Benchmark for H2O (P41212)

### Density
| source | value | notes |
|---|---|---|
| DFT (r2SCAN) | 1.23 g/cm³ | calculated |
| expt. | 1.15 g/cm³ | ice III, 110 K |
| expt. | 1.16 g/cm³ | ice IX |

### Volume
| source | value | notes |
|---|---|---|
| DFT (r2SCAN) | 8.14 Å³/atom | calculated |
| expt. | 8.59 Å³/atom | diffraction |